DFT results

Formula; Symmetry; System; expt.; Functional; Remark; Magnetic moment per atom [μB per atom]
MnPt5; No. 65; -; -; WC; -; 0.76
PtNi5; No. 187; (0001) biaxial strain, ε = -1.5%; -; LDA; -; 0.53
Ti2CuIn; No. 123; -; -; HSE06; doubtful; 0.50
Sc4HfTaCo6; No. 139; -; -; HSE06; -; 0.27
BaLaMnO4; I4mm; -; -; MGGAC; -; 0.57
Lu2Mn3NiGa4; No. 21; -; -; LDA; not the ground state; 0.67
CrCu3; No. 221; -; -; SCAN; not the ground state; 1.10
Mn2C; No. 58; -; -; r²SCAN; -; 1.77
Heusler MnCo2Si; No. 225; (110) biaxial strain, ε = +4.5%; unstrained MnCo2Si (L2_1 full Heusler, Fm-3m): saturation moment per atom 1.248 μB (100 K, SQUID magnetometry); SCAN; -; 1.26
V2SnWS8; No. 25; -; -; HSE06+D3(BJ); -; 0.15
Ag2MnZrSe4; Fmm2; -; -; HISS; -; 0.00
VSn2S5Se; No. 156; at the lattice parameters of ZrSn2S5Se; -; PBEsol; -; 0.11
BaAg2MoS4; No. 23; -; -; BLYP; not the ground state; 0.23
L12 CrPd3; Pm-3m; -; -; r2SCAN+rVV10; not the ground state; 0.78
MnPtSe4; No. 2; -; -; r2SCAN+rVV10; -; 0.00
Fe3GaZn2; No. 191; at the lattice parameters of Fe3GaSn2; -; HSE12; -; 0.00